Formula	Symmetry	Case	Functional	Remark	IP [eV]	measured
InTe	-	2D sheet	PBE	-	5.1	-
α-LiGaO2	R-3m	(11-20) surface, 5.8 Å film	PBEsol	-	5.9	-
corundum-type In₂O₃	-	(0001) surface plane, 9.7 Å thick film	revPBE+D3(BJ)	-	6.4	In2O3 (Ia-3): ionisation energy = 8.15 eV
orthorhombic TaLaO₄	-	(010) surface plane, 7.5 Å thick film	PBE	-	6.3	-
In3P2As	P3m1	(11-20) surface, 8.3 Å film	r2SCAN	-	5.3	-
B1 YN	-	(110) surface plane, 6.9 Å thick film	PBE	-	2.9	-
InGaS3	R3c	(11-20) surface, 9.5 Å film	PBEsol	-	6.5	-
double perovskite TaYBa₂O₆	No. 225	(110) surface plane, 8.9 Å thick film	r2SCAN	-	5.5	-
tetragonal TlCsClBr	No. 99	(110) surface plane, 6.9 Å thick film	PBEsol	-	5.3	-
beta-Ga₂Se₃	-	(010) surface plane, 11.7 Å thick film	PBE	-	5.4	-
Ga2SeS	R3m	sheet, 2 layers	RPBE+D3(BJ)	doubtful	5.8	-
SnGeSb4Se8	-	sheet	PBE	-	5.1	-
tetragonal CuLaOSe	No. 129	(100) surface plane, 6.1 Å thick film	PBEsol	-	3.3	-
Na2PtH6	Fm-3m	(111) surface, 12.5 Å film	PBE0@PBE	-	7.0	-
zinc-blende SiC	-	(110) surface plane, hydrogen-terminated film, 7.7 Å thick	PBEsol+D3(BJ)	-	5.1	-
baddeleyite-type TiO₂	No. 14	(001) surface plane, 12.3 Å thick film	r2SCAN	-	8.0	TiO2 (P42/mnm): ionisation energy = 7.36 eV (single crystal, (001) face, photoelectron spectroscopy)